First-principles data

Q: What does HISS+SOC give for the (0001) surface of Sc2Te3 (R-3c) (6.6 Å film)?
A: The electron affinity (EA) is 3.7 eV.

Task: estimate the HSE06 hybrid DFT result for tetragonal InSe3Y4(100) (I4/mmm) (5.8 Å thin film).
Answer: theoretical E_gap 0.0 eV

Q: What does GGA-PBEsol give for monoclinic BiCaO3(010) (P2_1/c) (6.0 Å thin film)?
A: The E_surf is 0.8 J/m2.

Q: What does PBEsol+DMFT give for a neutral Mn vacancy in monoclinic CuMnSeTe (Cm) (periodic cell with 32 atoms)?
A: The maximum dynamically screened moment of a d shell in the paramagnetic state is 4.279 Bohr magnetons and the maximum instantaneous local moment of a d shell is 4.346 Bohr magnetons.

Measurements on U2AsN2 (P-3m1) find an ordered moment of 1.6 μB (for U, at 4 K, by neutron diffraction).
Task: estimate the r2SCAN meta-GGA result for U2AsN2 (P-3m1).
Answer: mean density of states in a window of roughly ±0.4 eV centred on E_F 0.794 states/eV per atom, DOS spin polarization near E_F 96.48 % and maximum site-projected spin moment 1.306 Bohr magnetons

Q: What does SevenNet-l3i5 (machine-learned potential) give for orthorhombic FeMn3Ni5Pd (Pmm2) (remark: doubtful: it relaxed to a cell whose proportions differ from the given one's by over 8%)?
A: The shear modulus (VRH average) is 51.21 GPa, the Hill-averaged Young's modulus is 138.0 GPa, the highest Γ-point phonon frequency of the simulation cell is 283.2 cm⁻¹, the Fe4PdNi5–Mn4PdNi5 mixing energy (Pmmm endmembers as reference) is 18.44 meV/atom, the polycrystalline Poisson's ratio ν (Hill average) is 0.347 and the longitudinal acoustic velocity (polycrystalline average) is 5.010 km s⁻¹.

Task: estimate the r2SCAN meta-GGA result for Al replacing Zn in monoclinic CaRb2S4Zn2 (C2/m) (1 out of 8).
Answer: cell length a 15.28 Å, b-axis length 4.071 Å, lattice parameter c 7.787 Å, average nearest-neighbor distance at the 4-coordinate dopant site 2.287 Å and relative change in volume per atom 1.149 %

Q: What does GGA-PBEsol give for neutral antisite In on the Ni sublattice (site 1 of 2) in orthorhombic Co3In2Ni3 (Amm2) (periodic cell with 32 atoms) (remark: doubtful)?
A: The net μ_spin per cell is 16.23 Bohr magnetons.